neodymium chromite (NdCrO3) (Pm-3m, cubic)
functional: PBEsol
remark: not the ground state
density of states N(E) averaged over approximately E_F ± 0.2 eV: 1.567 states/eV per atom
spin polarization near the Fermi level: 98.83 %
maximum spin magnetic moment on a single atom: 3.099 μ_B
experiment: NdCrO3 (orthorhombic perovskite, Pnma): ordered moment = 2.6 μB (for Cr, neutron diffraction)

W2CSi (R-3m, rhombohedral), at 3 GPa
functional: WC
density of states N(E) averaged over approximately E_F ± 0.2 eV: 0.538 states/eV per atom
average electron speed at the Fermi level: 5.088 10⁵ m/s

Co2Ag (I4/mmm, tetragonal), -2.4% biaxial strain in the (001) plane
functional: PBEsol
density of states N(E) averaged over approximately E_F ± 0.2 eV: 0.834 states/eV per atom
average electron speed at the Fermi level: 3.648 10⁵ m/s
spin polarization near the Fermi level: -58.85 %
maximum spin magnetic moment on a single atom: 1.575 μ_B
total energy per atom referenced to zero strain: 7.168 meV atom⁻¹
average in-plane stress (tensile positive): -4.062 GPa

L10 iron platinum, +0.5% biaxial strain in the (001) plane
functional: LDA
density of states N(E) averaged over approximately E_F ± 0.2 eV: 0.707 states/eV per atom
average electron speed at the Fermi level: 4.682 10⁵ m/s
spin polarization near the Fermi level: -20.58 %
maximum spin magnetic moment on a single atom: 2.685 μ_B
total energy per atom referenced to zero strain: 0.647 meV atom⁻¹
average in-plane stress (tensile positive): 1.849 GPa
experiment: FePt (P4/mmm): ordered moment = 2.8 μB (for Fe, by neutron diffraction, on a bulk sample)